Computed values

formula & symmetry & functional & minimum direct band gap (QSGW) [eV] & experimental value \\
\hline
Ag2HgGeTeS3 & Cm & QSGW & 1.26 & - \\
CuAu-ordered Ga2SbAs & P-4m2, no. 115 & QSGW & 0.95 & GaAs0.5Sb0.5 (alloy, F-43m): band gap 0.81 eV \\
hexagonal antiperovskite Ba3SbN & P63/mmc, no. 194 & QSGW & 1.98 & - \\
tetragonal BaWO4 & - & QSGW & 8.59 & - \\
alpha-GeTe & R3m & QSGW & 1.01 & - \\
In2O(PO4) & P-1 & QSGW & 5.11 & - \\
In2GeTe & I-42d & QSGW & 0.61 & - \\
α-Al4SiC4 & - & QSGW & 3.41 & smallest direct gap 3.2 eV (hexagonal wurtzite-type Al4SiC4, phase modulated spectroscopic ellipsometry) \\
Hg2Cd3TeSe4 & Imm2, no. 44 & QSGW & 1.01 & - \\
InGa3As4 & P-43m & QSGW & 1.27 & In0.25Ga0.75As (alloy, F-43m): band gap 1.18 eV (film, strained on GaAs, optical measurement) \\
InAl2N3 & Cmc21, no. 36 & QSGW & 4.64 & - \\
CaAu2P4 & Fddd, no. 70 & QSGW & 1.23 & - \\
Bi2Se3 & C2/m, no. 12 & QSGW & 1.15 & Bi2Se3 (tetradymite, R-3m): band gap 0.27 eV (298 K) \\
Ag2CdSnTe4 & I-42m, no. 121 & QSGW & 0.89 & - \\
Ga2SnTe & I-42d, no. 122 & QSGW & 0.82 & - \\
rhombohedral As2Te3 & - & QSGW & 0.34 & As2Te3 (C2/m): band gap 1.0 eV (298 K) \\
chalcopyrite BeSnAs2 & I-42d, no. 122 & QSGW & 1.95 & - \\
CdGeN2 & Pna21, no. 33 & QSGW & 3.09 & - \\
cubic spinel ZnGa2O4 & - & QSGW & 6.53 & - \\
Bi2O2Se & I4/mmm & QSGW & 2.39 & - \\
LiNbO3-type MgSnO3 & - & QSGW & 6.27 & - \\
Sb2AsS2 & C2/m, no. 12 & QSGW & 1.09 & - \\
beta-Mg2Si & - & QSGW & 2.64 & smallest direct gap 2.17 eV \\